Calculated properties

Within PBEsol+D3, HgS (P6₃mc) is found to have a computed energy band gap of 0.00 eV. When HgS (red HgS, P3121) is measured, the band gap is 2.1 eV.
Tl₂As₂SnS₆ (P3̄) was studied in HSE06, where its computed energy band gap equals 1.72 eV. Experimentally, it has a band gap of 1.68 eV (powder, diffuse reflectance).
Within PBE0, In2GaAlO4 (P-3m1) is found to have a computed energy band gap of 0.00 eV.
Within optB88-vdW, monoclinic Sr₂ZnWO₆ (ε_[010] = +1.5%, uniaxial) is found to have a computed energy band gap of 3.14 eV.
fcc Pd (under 3 GPa) was studied in PBEsol, where its computed energy band gap equals 0.00 eV. When Pd (Fm-3m) at ambient pressure is measured, the band gap is 0 eV (a metal, no gap).
Within r2SCAN, SrPtSb (P6̄m2) is found to have a computed energy band gap of 0.00 eV.
Within RPBE+D3, wurtzite GaAs (P6₃mc) is found to have a computed energy band gap of 0.36 eV. Experimentally, GaAs (F-43m) has a band gap of 1.43 eV (bulk).
Within GFN1-xTB (tight binding), a 2D slab of NbSSe (both in-plane lattice constants changed by -1%) is found to have a computed energy band gap of 0.00 eV.
Within GW (G0W0@LDA), h-BN (P6₃/mmc) (under 1.5 GPa) is found to have a computed energy band gap of 4.67 eV. As measured, BN (hexagonal, P63/mmc) at ambient pressure has a band gap of 6.4 eV (approximate).
AlBN2 (P-4m2) (+3.6% shear strain between [100] and [001]) was studied in HSE06, where its computed energy band gap equals 4.37 eV.
SiO2 (P6322) (+2.4% biaxial strain in the (0001) plane) was studied in HSE06@PBE, where its computed energy band gap equals 7.16 eV. When unstrained SiO2 (phase not stated) is measured, the band gap is 9.0 eV (indirect).
Within r2SCAN, Pb6SSe4Te (P-6m2) is found to have a computed energy band gap of 1.13 eV.
Within LDA (VWN), NiCoB2 (P21/m) (-0.5% uniaxial strain along [100]) is found to have a computed energy band gap of 0.00 eV.
Cd2SSe (P3m1) (+1.5% uniaxial strain along [0001], other dimensions held) was studied in PBEsol, where its computed energy band gap equals 0.60 eV.
Within r2SCAN, TiNbCN (R3m) is found to have a computed energy band gap of 0.00 eV.
Within optB88-vdW, Cu4InGa3O8 (P-3m1) (+1% biaxial strain in the (10-10) plane) is found to have a computed energy band gap of 0.56 eV.
Within PW91, LiSbS₂ (C2/c) is found to have a computed energy band gap of 0.00 eV.
antifluorite K₂Se (in the K₂S lattice) was studied in revPBE, where its computed energy band gap equals 2.60 eV.
zinc blende CdSe was studied in GW (G0W0@PBE), where its computed energy band gap equals 1.11 eV. As measured, CdSe (F-43m) has a band gap of 1.7 eV (zincblende, 300 K).
KSrCO₃F (P6̄m2) (+2% (0001) biaxial strain, out-of-plane dimension fixed) was studied in WC, where its computed energy band gap equals 4.09 eV. In experiments on unstrained KSrCO3F (P-6m2), the optical gap is 6.36 eV (single crystal, UV transmission cut-off wavelength).
YVCu₂Si₄ (P4mm) was studied in optB88-vdW, where its computed energy band gap equals 0.00 eV.
WMo₃S₈ (Imm2) (biaxially strained by -1.5% in the (010) plane) was studied in optB88-vdW, where its computed energy band gap equals 1.02 eV.
Within LAK, KAgIn₂Se₄ (I4̄) (under 8 GPa) is found to have a computed energy band gap of 0.00 eV.
SrMnBi₂ (I4̄m2) was studied in PBE, where its computed energy band gap equals 0.00 eV.
Within LDA, KYS₂ (R3̄m) is found to have a computed energy band gap of 2.01 eV. Experiment gives KYS2 (R-3m) a band gap of 4.01 eV (doped, band edge in photoluminescence excitation).
Within optB88-vdW, ReSTe (F4̄3m) (remark: doubtful: the gap is so narrow that the bands may be crossed or inverted) is found to have a computed energy band gap of 0.06 eV.
Within PBE, a 2D slab of PtPdS₄ (both in-plane lattice constants changed by -3%) is found to have a computed energy band gap of 1.12 eV.
Cd2Zn2S3Se (P3m1) was studied in B3LYP, where its computed energy band gap equals 2.19 eV.
Within PBE, Cu₂InAlO₄ (C2/m) (ε_[100] = -0.5%, uniaxial) is found to have a computed energy band gap of 1.04 eV.
PbTiO₃ (Pm3̄m) (in the PbZrO₃ lattice) was studied in GW (G0W0@PBE), where its computed energy band gap equals 2.51 eV.
CrPbO₄ (Cmmm) was studied in PBE, where its computed energy band gap equals 0.00 eV. When CrPbO4 (P21/c) is measured, the band gap is 2.3 eV.
Within HSEsol, Cr₂OSBr₂ (Pmm2) is found to have a computed energy band gap of 2.07 eV.